Calculated properties

* SrCu2Sn2 (P-1): r²SCAN cell length a 4.304 Å, unit cell dimension b 4.843 Å, cell parameter along the c axis 6.034 Å, calculated density 6.711 g cm⁻³, average nearest-neighbor distance 2.716 Å, average bond length from Cu to its 6 closest atoms 2.624 Å
* ZrSSe (Pmn21), Te substituting for S (site 2 of 2), 12.5% Te: r2SCAN+D3(BJ) cell length a 3.754 Å, unit cell dimension b 6.495 Å, cell parameter along the c axis 12.43 Å, average distance from the dopant site to its 3 nearest neighbors 2.890 Å, relative change in volume per atom 2.816 %
* Ca2PdAl3 (P63/mmc): r²SCAN cell length a 5.585 Å, cell parameter along the c axis 8.922 Å, calculated density 3.686 g cm⁻³, average nearest-neighbor distance 2.892 Å, shortest interatomic distance 2.736 Å
* HfZrSnS6, Ti substituting for Sn in a sheet, 1 in 4: r²SCAN cell length a 6.338 Å, thickness t measured between outermost atomic centres 2.909 Å, average distance from the dopant site to its 6 nearest neighbors 2.460 Å, relative change in area per atom -1.117 %
* La2IrPd (P4/mmm): r²SCAN cell length a 3.610 Å, cell parameter along the c axis 7.325 Å
* CoPt (P-3m1): GGA-PBEsol cell length a 2.661 Å, cell parameter along the c axis 8.540 Å, calculated density 16.11 g cm⁻³, average nearest-neighbor distance 2.505 Å, shortest interatomic distance 2.397 Å; vs measured: CoPt (phase not stated): density 15.74 g/cm³ (annealed, partially ordered)
* SrMg2ScAu4 (R-3m): GGA-PBEsol cell length a 4.665 Å, cell parameter along the c axis 26.52 Å
* HZO (HfZrO4) (I41md), Ta at the Hf position (TaHf), 1 out of 4: HSE cell length a 7.165 Å, cell parameter along the c axis 10.32 Å, average distance from the dopant site to its 4 nearest neighbors 2.006 Å, relative change in volume per atom -0.613 %
* Fe2Co3 (P3m1): GGA-PBEsol (remark: doubtful) cell length a 2.444 Å, cell parameter along the c axis 19.79 Å
* zircon-type TmCrO4: GGA-PBEsol cell length a 7.087 Å, cell parameter along the c axis 6.147 Å, calculated density 6.131 g cm⁻³, average nearest-neighbor distance 1.774 Å, shortest interatomic distance 1.671 Å; vs measured: a = 7.032, c = 6.181 Å (diffraction)
* SnTi3O7 (P21/m), Ag at the Sn position (AgSn), 1 out of 4: r²SCAN cell length a 6.565 Å, unit cell dimension b 3.753 Å, cell parameter along the c axis 10.74 Å, average distance from the dopant site to its 5 nearest neighbors 2.531 Å, relative change in volume per atom -0.518 %
* Li2CdSb, (110) thin film, thickness ≈ 7 Å: GGA-PBEsol cell length a 4.737 Å, unit cell dimension b 6.699 Å, average nearest-neighbor distance 2.855 Å, thickness t measured between outermost atomic centres 4.891 Å